r2SCAN predicts that Cd₄CsAs₃ (space group P4/mmm) has a lattice constant a of 4.540 Å and a lattice parameter c of 10.95 Å. Measurements on it find a = 4.499, c = 10.787 Å (200 K, diffraction).
LDA predicts that a neutral missing zirconium atom (V_Zr) (site 1 of 2) in ordered Hf₀.₂₅Zr₀.₇₅O₂ (space group Amm2) (24-atom host supercell, chemical potentials taken from the elemental phases) (remark: doubtful: it includes the strain energy of another functional's geometry) has a defect formation enthalpy ΔH_f of 17.78 eV.
rSCAN gives a neutral As vacancy in AuCoAs2 (space group P-3m1) (36-atom cell) a DOS near E_F (about ±0.4 eV) of 0.649 states/eV per atom.
HSE06@PBE gives rutile GeO₂ a calculated E_g of 3.42 eV. As measured, GeO2 (P42/mnm) has a band gap of 4.6 eV (rutile, single crystal, spectroscopic ellipsometry).
PBE gives the (11-20) surface of Al2NP (space group P3m1) (5.2 Å film) a calculated min. direct gap of 1.627 eV.
r2SCAN gives a neutral missing silicon atom (V_Si) (next to 3 Co, 1 Ni and 6 Si) in NiCo₃Si₈ (space group Pmmm) (24-atom host supercell, chemical potentials taken from the elemental phases) a defect formation enthalpy ΔH_f of 2.32 eV.
PBEsol predicts that ordered NbAs₀.₅P₀.₅ (space group Pmm2) has an average volume per atom of 16.3 Å³ per atom.
PBEsol gives an ordered In₀.₅Al₀.₅As(112̄0) slab (space group P3m1) (t_film = 8.3 Å) an electron affinity χ of 3.90 eV.